DFT results

[optB88-vdW] Cu3GeTe2 [P63/mmc] (remark: doubtful: it includes the strain energy of another functional's geometry): E_form = 0.11 eV/atom
[PBEsol] UCoGa5 [P4/mmm]: mean atomic volume = 16.6 Å3/atom [experimental value: volume = 17.21 Å³/atom (diffraction)]
[MVS] Ag2NiAu [P4/mmm], at 1.5 GPa: mean Fermi velocity ⟨vF⟩ = 4.897 10⁵ m/s
[PBEsol] URuGa [P-62m], uniaxially strained by +1.5% along [0001]: mean atomic volume = 17.5 Å3/atom
[LDA] Si5GeSn4 [R3m]: mean atomic volume = 25.6 Å3/atom
[PBEsol] SnPdTe3Se [P3m1]: lowest zone-centre optic mode frequency (negative when imaginary) = 39.39 1/cm
[HSE06] InPd2SnBi [C2/m]: mean atomic volume = 22.5 Å3/atom
[PBEsol] wurtzite cadmium monosulfide [P63mc]: mean atomic volume = 24.6 Å3/atom [experimental value: volume = 25.12 Å³/atom (diffraction)]